Simulation summary

C₅CuFeN₆O (space group I4mm), (110) in-plane biaxial strain of +1.6%
functional: r2SCAN meta-GGA
largest atomic spin magnetic moment: 0.708 Bohr magnetons
energy difference ΔE with respect to the unstrained lattice: 2.164 meV/atom
average in-plane stress (σ_xx + σ_yy)/2 (tensile > 0): 1.350 GPa

Hg4Zn2S3Te3 (space group P3m1), at 1.5 GPa
functional: GGA-PBEsol
volume per atom: 26.9 Å3/atom

MgCuZn2Se4 (space group I-42m), -1% uniaxial strain along [100]
functional: GGA-PBEsol
volume per atom: 22.6 Å3/atom

Ba2UMnO6 (space group Fm-3m)
functional: GGA-PBEsol
ρ: 7.580 g/cc
mean nearest-neighbour distance: 2.252 Å
lattice constant a: 8.347 Å
average nearest-neighbor distance at the 4-coordinate Mn site: 2.075 Å
experiment: a = 8.52 Å (experimental value quoted from Galasso)

PdPtS₆Sn₂ (space group Cm)
functional: HSE06 hybrid DFT
theoretical lowest direct bandgap: 2.325 eV

As₂O₈RuTi (space group Amm2)
functional: PBEsol+DMFT
maximum long-time d-shell magnetic moment in the paramagnetic phase: 0.377 Bohr magnetons
maximum equal-time d-shell moment: 1.713 Bohr magnetons
quasiparticle mass renormalisation: 1.205

rocksalt strontium oxide (space group Fm3̄m), (110) in-plane biaxial strain of +1%
functional: TASK
direction-averaged hole mass m_h (harmonic mean): 1.023 mₑ

Co₄Ni₃Pd₂Pt (space group P4mm), P = 10 GPa
functional: GGA-PBEsol
lattice constant a: 2.552 Å
length of lattice vector c: 17.51 Å
ρ: 11.93 g/cc
mean nearest-neighbour distance: 2.453 Å
minimum distance from Pt to its nearest neighbors: 2.552 Å
longest Pt bond length in the first coordination shell: 2.779 Å